Calculated properties

When a sheet of Pb2Bi2S5 is calculated with DFT (r2SCAN), the ionization energy is 6.31 eV.

We ran DFT (PBEsol) on orthorhombic Ag$_2$In (Cmcm) and found that its energy of formation is -0.06 eV/atom.

When tetragonal Ba$_2$NiPtRu$_2$Ge$_4$ (P-4m2) (1 + 1 superlattice) is calculated with SevenNet-0 (machine-learned potential), the shear modulus (Hill average) is 19.24 GPa, the Young's modulus (Hill average) is 52.01 GPa, the Poisson's ratio (Hill average) is 0.352, the longitudinal speed of sound in a polycrystal is 3.271 km/s, the transverse speed of sound in a polycrystal is 1.563 km/s and the elastic Debye temperature is 188.1 K.

When cubic RbBaP (F-43m) is calculated with DFT (r2SCAN) (remark: doubtful), the hole mass (harmonic mean over directions) is 1.269 m_e.

When tetragonal V$_2$FeRu (P4/mmm) (1 + 1 superlattice) is calculated with TM, the density of states within about 0.4 eV of the Fermi level is 1.050 states/eV per atom, the spin polarisation near the Fermi level is 36.89 % and the largest spin moment on one atom is 1.623 μB.

When monoclinic Co$_2$Cu$_2$NiAg (Cm) (2 + 2 superlattice) is calculated with vdW-DF-cx, the net moment is 0.60 μB/atom.

When orthorhombic BiNbO$_4$ (Cmc2$_1$) is calculated with MS0 (remark: doubtful), the mean electron mass is 0.82 m_e.

We ran MACE-MPA-0 (machine-learned potential) on Ni3Au (C2/m) and found that its energy of formation is 0.13 eV/atom.

We ran hybrid DFT (HSE06) on hexagonal ordered Hf$_{0.5}$Zr$_{0.5}$B$_2$ (P6/mmm) (2 + 2 superlattice) and found that its density of states within about 0.4 eV of the Fermi level is 0.083 states/eV per atom, its shear modulus (Hill average) is 259.6 GPa, its Young's modulus (Hill average) is 582.6 GPa, its elastic constant C11 is 626.2 GPa, its elastic constant C12 is 54.84 GPa and its elastic constant C13 is 120.2 GPa. Experiment gives Hf0.5Zr0.5B2 (alloy, P6/mmm) a Young's modulus of 528.2 GPa (98% dense, micro-indentation).

We ran DFT (PBEsol) on tetragonal Sr$_2$OTe (P4/nmm) and found that its hole mass (harmonic mean over directions) is 0.604 m_e.

When trigonal CsRbBr$_2$Cl$_4$ (P-3m1) (3 + 3 superlattice) is calculated with DD-RSH-CAM, the theoretical band gap is 5.43 eV.

When orthorhombic TiBrClI$_2$ (Cmmm) (1 + 1 superlattice) is calculated with PET-OMat-S+D3(BJ) (machine-learned potential), the bulk modulus is 16 GPa.

When orthorhombic InAu$_2$Sb (Amm2) is calculated with DFT (PBEsol), the volume is 21.3 Å³/atom.

We ran DFT (r2SCAN) on cubic TaCo$_4$Cu (F-43m) and found that its reflectance at 589 nm is 57.71 %, its refractive index at 589 nm is 3.174 and its refractive index at 193 nm is 1.081.

We ran DFT (PBEsol) on Co3Ga (I4/mmm) and found that its volume is 11.1 Å³/atom.

We ran DFT (r2SCAN) on orthorhombic RhPt$_2$AlGa (Cmmm) (1 + 1 superlattice) and found that its density is 13.41 g/cm³, its mean distance to the nearest neighbour is 2.555 Å, its lattice constant a is 2.932 Å, its lattice constant b is 16.82 Å, its lattice constant c is 5.927 Å and its mean distance from Al to its 13 nearest neighbours is 2.722 Å.

When BaSrFeRuO6 (R-3m) (2 + 2 superlattice) is calculated with OFR2 (remark: doubtful: it includes the strain energy of another functional's geometry), the energy of formation is -2.03 eV/atom.

When tetragonal GeSe$_2$ (I-42d) is calculated with hybrid DFT (HSE06), the energy of formation is -0.32 eV/atom. Experiment gives GeSe2 (P21/c) a formation enthalpy of -102 kJ/mol (by combustion calorimetry in fluorine).

We ran mBEEF on orthorhombic Sr$_3$CaCuAgSb$_2$ (Pmm2) (1 + 1 superlattice) (remark: doubtful: it includes the strain energy of another functional's geometry) and found that its energy of formation is -0.67 eV/atom.

We ran DFT (PBEsol) on Hg2BiSbAs2 (Pc) (2 + 2 superlattice) and found that its mean distance from Sb to its 3 nearest neighbours is 2.715 Å and its mean distance from Bi to its 3 nearest neighbours is 2.823 Å.

When trigonal Cr$_3$Fe$_3$N$_2$ (P321) (1 + 1 superlattice) is calculated with hybrid DFT (HSE06), the theoretical band gap is 0.00 eV.

We ran DFT (PBEsol) on orthorhombic AlGaS$_2$Te (Imm2) (1 + 1 superlattice) and found that its shear modulus (Hill average) is 20.03 GPa, its Young's modulus (Hill average) is 48.45 GPa, its highest zone-centre vibration of the computed cell is 457.2 cm⁻¹, its median energy of the optical transitions is 5.165 eV, its Poisson's ratio (Hill average) is 0.209 and its longitudinal speed of sound in a polycrystal is 3.770 km/s.

We ran BLYP on orthorhombic Hf$_2$Ti$_2$In (Pmmm) (1 + 1 superlattice) (remark: doubtful: it includes the strain energy of another functional's geometry) and found that its energy of formation is 0.02 eV/atom.

When KScO2 (P63/mmc) is calculated with hybrid DFT (HSE06), the median energy of the optical transitions is 10.49 eV.

We ran BEEF-vdW on a sheet of SnAsSe3 and found that its work function is 5.47 eV.

When tetragonal BaPbTi$_2$S$_6$ (P4/mmm) (1 + 1 superlattice) is calculated with SCAN, the density of states within about 0.4 eV of the Fermi level is 0.226 states/eV per atom.

We ran DFT (r2SCAN) on TiSnS4 (Imma) (1 + 1 superlattice) and found that its mean distance from Ti to its 6 nearest neighbours is 2.455 Å.

When SnPbSb2O4ICl (Amm2) (1 + 1 superlattice) is calculated with DFT (r2SCAN), the volume is 21.0 Å³/atom.

We ran SevenNet-0 (machine-learned potential) on tetragonal TaSbRh$_6$ (P4/mmm) (1 + 1 superlattice) and found that its volume is 15.4 Å³/atom.

We ran DFT (r2SCAN) on tetragonal Rb$_2$LaReN$_4$ (I-4) and found that its energy of formation is -0.75 eV/atom.

When a sheet of SiS2 (two layers, turned 180°, S over a deeper S) is calculated with HSE12s, the ionization energy is 7.08 eV.

When A15 V3Au (Pm-3n) is calculated with DFT (PBEsol), the volume is 13.9 Å³/atom. Experiment gives V3Au (Pm-3m) a volume of 15.57 Å³/atom (diffraction).